First-principles data

When ZrO2 (monoclinic, P21/c) at ambient pressure is measured, the smallest direct gap is 5.3 eV (electron energy loss spectroscopy). Within PBE0, fluorite ZrO2 (pressurized to 12 GPa) is found to have a computed E_g (direct) of 6.391 eV.

Within DFT (PBEsol), Bi1 Sb1 Se3 (Immm, orthorhombic) is found to have a DOS within ~0.2 eV of E_F of 0.512 states/eV per atom.

Within PW91, GeSi6C (Pm) (remark: doubtful: it includes the strain energy of another functional's geometry) is found to have a ΔH_f of 0.22 eV atom⁻¹.

TaVO5 (Pm) (at 5 GPa) was studied in r2SCAN meta-GGA (remark: doubtful), where its CBM effective mass equals 0.89 mₑ.

B1 Ga3 N8 Sc4 (Pm, monoclinic) (pressurized to 1.5 GPa) was studied in HSE06 hybrid DFT, where its computed band gap equals 2.90 eV.

Al2 Ga1 In1 Sb4 (P3m1, trigonal) ((0001) biaxial strain, ε_∥ = -3%, ε_⊥ = 0) was studied in DFT (PBEsol), where its lowest optical phonon frequency at Γ (imaginary shown as negative) equals 20.87 cm⁻¹.

Within r2SCAN meta-GGA, GaTa (Cmmm) is found to have a DOS within ~0.2 eV of E_F of 0.355 states/eV per atom and a Fermi-surface average of v_F of 6.107 10⁵ m/s.

Within MACE-MPA-0 (machine-learned potential), Si1 Ta1 (P63/mmc, hexagonal) (pressurized to 3 GPa) (remark: without LO-TO splitting) is found to have a highest phonon wavenumber at q = 0 (without LO–TO splitting) of 451 cm⁻¹.

Within MACE-MPA-0 (machine-learned potential), Li3 Nb1 S4 (P-43m, cubic) is found to have a longitudinal acoustic velocity (polycrystalline average) of 3.958 km s⁻¹, an aggregate shear-wave velocity V_S of 2.270 km s⁻¹ and a Debye temperature from elastic constants of 244.2 K.

Co1 Ge4 Ni2 Ru1 (Pm, monoclinic) was studied in DFT (PBEsol), where its V/N equals 13.4 Å³/atom.

B5 P4 Sb1 (Imm2, orthorhombic) was studied in GFN1-xTB (tight binding) (remark: without LO-TO splitting), where its highest phonon wavenumber at q = 0 (without LO–TO splitting) equals 770 cm⁻¹.

AgInAsI (R3m) was studied in DFT-LDA, where its unit-cell edge length a equals 4.312 Å, its lattice parameter c equals 22.19 Å, its crystal density equals 5.920 g/cm3, its avg. NN distance r_NN equals 2.584 Å, its shortest bond length from As to its first coordination sphere equals 2.476 Å and its maximum first-shell bond length around arsenic equals 2.591 Å.